First-principles data

Q: What does DFT-PBE give for Si3As4 (P-43m)?
A: The bulk modulus B is 58 GPa.

Q: What does r2SCAN+rVV10 give for Te substituting for Br in SrHBr (P4/nmm) (1 in 16)?
A: The total magnetic moment per cell is 1 Bohr magnetons and the maximum local spin moment is 0.458 Bohr magnetons.

Q: What does AM05 give for a (11-20)-oriented surface of CdPbSnTe3 (P3m1) (d_slab = 6.6 Å) (remark: doubtful: it includes the strain energy of another functional's geometry)?
A: The surface energy γ is 0.40 J/m2.

Task: estimate the HSE06@PBE result for K3TaNb2O9 (Cmmm).
Answer: calculated E_g 3.58 eV

Task: estimate the DFT-PBE result for a neutral Ba vacancy in Ba2ZrTiO6 (Fm-3m) (40-atom cell, from the pure elements).
Answer: defect formation energy 8.33 eV

Task: estimate the DFT-PBE result for a neutral bromine antisite on the phosphorus site in Br2PRbTi (P-6m2) (35-atom simulation cell, with respect to the elemental phases).
Answer: defect formation energy -1.60 eV

Task: estimate the SevenNet-l3i5 (machine-learned potential) result for a (100)-oriented surface of Al2Ga (C2/m) (d_slab = 7.0 Å).
Answer: surface energy γ 0.44 J/m2

Task: estimate the PET-OMat-S (machine-learned potential) result for Ru9TaW2 (P-3m1).
Answer: elastic stiffness coefficient c44 125.7 GPa and highest phonon frequency at q = 0 for the cell used in the calculation 227.0 cm^-1

Task: estimate the DFT-r2SCAN result for a cadmium-on-gallium substitution in Au2Ga2In (P63/mmc) (dopant: Cd, 8.33%).
Answer: near-Fermi-level density of states (DOS, window half-width ≈ 0.4 eV) 0.310 states/eV per atom

Task: estimate the r2SCAN+D3(BJ) result for AgAu2Pt3 (Amm2).
Answer: near-Fermi-level density of states (DOS, window half-width ≈ 0.2 eV) 0.423 states/eV per atom

Task: estimate the EAM (force field) result for L12 AgPt3 (Pm-3m).
Answer: average volume per atom 15.1 A^3/atom
Measurements on it find a volume of 14.83 Å³/atom (diffraction).

Task: estimate the DFT-PBEsol result for a (11-20)-oriented surface of Pb4S2Se3Sn (R-3m) (d_slab = 4.3 Å).
Answer: calculated E_g 1.44 eV

Q: What does PET-OMAD-S (machine-learned potential) give for a neutral Re-on-Ru antisite in ReRu3 (P63/mmc) (24-atom cell, Re-rich)?
A: The defect formation energy is -0.03 eV.

Task: estimate the DFT-PBEsol result for AsCrFe (P4/nmm) (remark: doubtful).
Answer: net magnetization 0.32 μB/atom

Q: What does PBE0 give for a neutral molybdenum self-interstitial in ordered Mo0.5W0.5S2 (P-6m2) (biaxially strained by -1% in the (0001) plane, cell of 24 atoms) (remark: doubtful)?
A: The total magnetic moment per cell is 0.500 Bohr magnetons and the maximum local spin moment is 0.067 Bohr magnetons.

Q: What does PBE+D3(BJ) give for MoS8VW2 (P3m1)?
A: The E_f is -0.97 eV per atom.

Q: What does DFT-PBEsol give for the (100) surface of HfTiN (Cmmm) (10.4 Å film)?
A: The electron work function is 3.64 eV.

Task: estimate the DFT-PBEsol result for a (001)-oriented surface of palladium (d_slab = 7.9 Å).
Answer: near-Fermi-level density of states (DOS, window half-width ≈ 0.2 eV) 2.108 states/eV per atom

Q: What does EAM (force field) give for the (110) surface of Al (Fm-3m) (14.2 Å film)?
A: The surface energy γ is 1.04 J/m2.
As measured, Al (Fm-3m) has a mean surface energy of 0.98 J/m² (crystal-vapor).

Task: estimate the DFT-r2SCAN result for Cs4CdAsP (R3m).
Answer: a 6.300 Å, unit-cell edge length c 28.78 Å, ρ_calc 3.777 g/cm3, average nearest-neighbor distance ⟨d_NN⟩ 3.132 Å and shortest interatomic distance 2.396 Å

Task: estimate the DFT-r2SCAN result for a zinc-on-iron substitution in L21 AlFe2Mn (1 out of 16) (remark: not the ground state; doubtful).
Answer: substitution energy -0.25 eV

Q: What does DFT-PBEsol give for B4TaZr (P6/mmm)?
A: The a is 3.119 Å and the unit-cell edge length c is 6.782 Å.

Task: estimate the DFT (LDA) result for a neutral cobalt antisite on the copper site in copper cobalt tin sulfide (I-42m) (32-atom host supercell) (remark: doubtful).
Answer: total magnetic moment per cell 0.222 Bohr magnetons and maximum local spin moment 1.550 Bohr magnetons

Q: What does DFT (LDA) give for PtNi2 (I4/mmm)?
A: The E_f is -0.02 eV per atom.